With r2SCAN, we obtain for orthorhombic InAgS2 (space group Pna2_1) a computed E_gap of 1.0 eV. In experiments on it, the band gap is 1.98 eV (300 K, polarized electroreflectance).

Calculations on tetragonal Al8Ga2AgNaS16 (space group I-4m2) with HSE06 yield a computed E_gap of 3.2 eV.

Calculations on Zn2GaO2N (space group P63mc) with HSE06 yield a computed E_gap of 2.5 eV.

With r2SCANh, we obtain for Ba4Zr3TiO12 (space group R3m) (no spin) a computed E_gap of 4.0 eV.

Calculations on rhombohedral Ba2BN2Br (space group R-3m) with HSE06 yield a computed E_gap of 3.3 eV.

With r2SCAN+U, we obtain for clinopyroxene NaGe2VO6 a computed E_gap of 1.8 eV.

With HSE06, we obtain for rhombohedral TmPr3O6 (space group R-3) (remark: 4f levels left out) a computed E_gap of 5.5 eV.

Calculations on Rb3SbSe3 (space group P213) with HSE06 yield a computed E_gap of 3.1 eV.